{"compound": "BaSrNb2O6", "space_group": "P4/mmm", "method": "PBE", "cell volume per atom [Å³ per atom]": 13.7}
{"compound": "CsCl-type TiRu", "system": "uniaxial [001] strain of +2%", "method": "SevenNet-l3i5 (machine-learned potential)", "lowest q = 0 optical phonon frequency ν_opt (minus sign if imaginary) [cm^-1]": 144.6}
{"compound": "CrVO4-type PVO₄", "space_group": "Cmcm", "system": "under uniaxial strain of -3.6% in the [100] direction, other dimensions fixed", "method": "PBEsol0", "remark": "not the ground state", "largest on-site spin moment [μ_B]": 1.528, "experiment": "unstrained PVO4 (Cmcm): ordered moment 0.8 μB (for V, 2 K, neutron powder diffraction)"}
{"compound": "Lu₂Sc₂InGa₂N₇", "space_group": "Imm2", "method": "PBEsol", "effective mass of electrons [m_e]": 0.33}
{"compound": "pyrite-type ruthenium disulfide", "space_group": "Pa3̄", "system": "at 9 GPa", "method": "r2SCAN", "a-axis length [Å]": 5.549, "ρ [g/cm³]": 6.421, "average nearest-neighbour interatomic distance [Å]": 2.211, "shortest bond length from Ru to its first coordination sphere [Å]": 2.325, "maximum distance from Ru to its first-shell neighbors [Å]": 2.325, "volume change [%]": -4.336, "experiment": "RuS2 (pyrite, Pa-3) at ambient pressure: a = 5.6 Å (298 K, X-ray diffraction), density 6.248 g/cm³ (298 K, X-ray diffraction)"}
{"compound": "barium monoferrite (BaFe₂S₄)", "system": "biaxial ε∥ = +1.6%, (001) plane", "method": "r2SCAN", "cell volume per atom [Å³ per atom]": 23.5}
{"compound": "HfWO₅", "space_group": "C2", "system": "biaxial ε∥ = +2.4%, (100) plane", "method": "PBEsol", "cell volume per atom [Å³ per atom]": 12.6}
{"compound": "BaCaRe2H18", "space_group": "P-3m1", "system": "+2.4% uniaxial strain along [0001]", "method": "PBE", "strain averaged over the two transverse directions [%]": -0.703}
{"compound": "zinc-blende aluminum phosphide", "space_group": "F4̄3m", "method": "PBE", "harmonic average of the effective mass of holes over crystal directions [m_e]": 0.347}
{"compound": "Cr2FeCoO6", "space_group": "R3", "system": "-0.5% biaxial strain in the (11-20) plane", "method": "PBEsol", "calculated VBM–CBM gap [eV]": 0.00}
{"compound": "ordered Sc₀.₅In₀.₅N", "space_group": "P4/mmm", "system": "uniaxial [001] strain of +1.5%", "method": "optB88-vdW", "remark": "doubtful: the gap is so narrow that the bands may be inverted", "harmonic average of the effective mass of holes over crystal directions [m_e]": 0.531}
{"compound": "Al2TeSe", "space_group": "R3m", "method": "PBE+D3(BJ)", "harmonic average of the effective mass of holes over crystal directions [m_e]": 0.345, "Voigt–Reuss–Hill shear modulus [GPa]": 17.61, "Hill-averaged Young's modulus [GPa]": 43.65, "C11 [GPa]": 81.35, "C12 [GPa]": 20.79}
{"compound": "Nb2S5", "space_group": "C2/m", "method": "PBE", "Fermi-level density of states [states/eV per atom]": 0.025, "Voigt–Reuss–Hill shear modulus [GPa]": 12.03, "Hill-averaged Young's modulus [GPa]": 31.39}
{"compound": "HfZrV₂S₈", "space_group": "P2/m", "system": "FM", "method": "r²SCAN+rVV10", "electronic density of states near the Fermi level (within about 0.4 eV) [states/eV per atom]": 0.395, "spin polarization near EF [%]": 85.06, "largest on-site spin moment [μ_B]": 1.245}
{"compound": "NaGe₂", "space_group": "P3̄m1", "method": "PBE", "formation energy from the elements [eV/atom]": -0.03}
{"compound": "Ta3Nb5N8", "space_group": "P3m1", "system": "+1% uniaxial strain along [0001]", "method": "PBEsol", "calculated VBM–CBM gap [eV]": 0.00}
{"compound": "CuGaAsCl", "space_group": "I2₁2₁2₁", "system": "biaxial ε∥ = -1.6%, (100) plane", "method": "WC", "remark": "doubtful: the gap is so narrow that the bands may be crossed or inverted", "calculated smallest valence-to-conduction band gap at the same k-point [eV]": 0.291}
{"compound": "Ni", "space_group": "Fm-3m", "method": "LDA", "magnetic moment [μB/atom]": 0.61, "experiment": "saturation moment per atom 0.6 μB (bulk)"}
{"compound": "Ge5Si", "space_group": "P3m1", "system": "at 1.5 GPa", "method": "Tersoff (force field)", "cell volume per atom [Å³ per atom]": 21.8}
{"compound": "ordered Hf₀.₅Ti₀.₅Si₂", "space_group": "Amm2", "method": "PBEsol+SOC", "electronic density of states near the Fermi level (within about 0.2 eV) [states/eV per atom]": 0.239}
{"compound": "NiCoF₂Cl₂", "space_group": "Cmmm", "method": "MACE-MPA-0 (machine-learned potential)", "cell volume per atom [Å³ per atom]": 16.3}
{"compound": "GeSc₂Te₄", "space_group": "Cccm", "method": "PET-OMat-S (machine-learned potential)", "formation energy from the elements [eV/atom]": -0.81}
{"compound": "MnCoPd3Ni3", "space_group": "P-4m2", "system": "-1% biaxial strain in the (001) plane", "method": "CHGNet 0.3.0 (machine-learned potential)", "ΔE vs. the undeformed cell [meV atom⁻¹]": 1.047, "average of the two in-plane principal stresses (tension taken as positive) [GPa]": -1.294}
{"compound": "Na₂HgI₄", "space_group": "I4̄", "system": "biaxial ε∥ = +2%, (001) plane", "method": "PBE", "calculated smallest valence-to-conduction band gap at the same k-point [eV]": 2.313}